Simulation summary

| Crystal | Symmetry | Functional | Remark | Result | measured |
|---|---|---|---|---|---|
| Ga3AlO6 | No. 148 | LAK | doubtful: it includes the strain energy of another functional's geometry | formation energy -2.45 eV/atom | - |
| TiO | Fm-3m | DFT-PBEsol | - | volume 9.5 Å³/atom | volume 9.11 Å³/atom (diffraction) |